Simulation summary

[Stillinger-Weber (force field)] Cd3S2Te (P3m1), -2% isotropic strain within the (0001) plane: atomic volume = 27 Å³ per atom
[DFT (r2SCAN)] rock-salt ZrN: atomic volume = 12 Å³ per atom [experiment: volume 11.99 Å³/atom (diffraction)]